First-principles data

With HSE06 hybrid DFT, we obtain for AlGaTe5 [I-4] a theoretical Eg of 1.83 eV.

With SevenNet-0 (machine-learned potential), we obtain for ordered In0.8Al0.2Bi [I-4] a mean atomic volume of 39.1 Å³/atom.

Calculations on HfZrPtSe6 [P3m1] (-0.5% biaxial strain in the (0001) plane) with r²SCAN+rVV10 yield a mean atomic volume of 24.0 Å³/atom.

Calculations on Sn7C [P-43m] with DFT (PBEsol) yield an enthalpy of formation of 0.39 eV per atom.

Calculations on Cu3Ir4Pb2 [P-3m1] with r2SCAN meta-GGA yield an average DOS within approximately ±0.2 eV of the Fermi level of 0.490 states/eV per atom.

Calculations on Hf2InC [R-3m] with HSE06 hybrid DFT yield an average DOS within approximately ±0.2 eV of the Fermi level of 0.205 states/eV per atom and an average Fermi velocity of 7.718 10⁵ m/s.

With HSE06 hybrid DFT, we obtain for MoVP [P-62m] (remark: doubtful: it includes the strain energy of another functional's geometry) an enthalpy of formation of -0.66 eV per atom.

With rVV10, we obtain for NbPt2SSe5 [P3m1] a bulk modulus of 46 GPa.

Calculations on BeCdSe2 [P-4m2] (ε_biax = -0.5% in the (001) plane) with B3PW91 yield a theoretical direct gap Eg,dir of 2.815 eV.

With SevenNet-0+D3(BJ) (machine-learned potential), we obtain for Al4GeSiO10 [Amm2] a minimum optical phonon frequency ω_min at the Γ point (imaginary modes negative) of 153.7 cm-1.

With r2SCAN meta-GGA, we obtain for Cs2LiInCl6 [P-3m1] (+1.5% [1-100] uniaxial strain, lateral dimensions fixed) a ΔE vs. the undeformed cell of 0.556 meV/atom and a σ (uniaxial, tension positive) of 0.402 GPa.

With DFT-LDA, we obtain for MgGeO3 [C2/m] (constrained to the MgSiO3 lattice) a theoretical Eg of 3.33 eV. In experiments on unstrained MgGeO3 (Pbca), the optical gap is 5.68 eV (polycrystal, 295 K, diffuse reflectance).